NiSb2O4 (P42/mbc): calculated and measured properties

Néel temperature: calculated: r2SCAN+U 27 K | measured: 47 K
Volume: calculated: r²SCAN 15 Å³/atom; PBE+U 15.63 Å³/atom; r2SCAN+U+rVV10 14.82 Å³/atom; HSE06 15.17 Å³/atom; r2SCAN+U 15.12 Å³/atom | measured: 14.79 Å³/atom (diffraction)
Lattice constant a: calculated: PBE+U 8.499 Å | measured: 8.367 Å (tetragonal)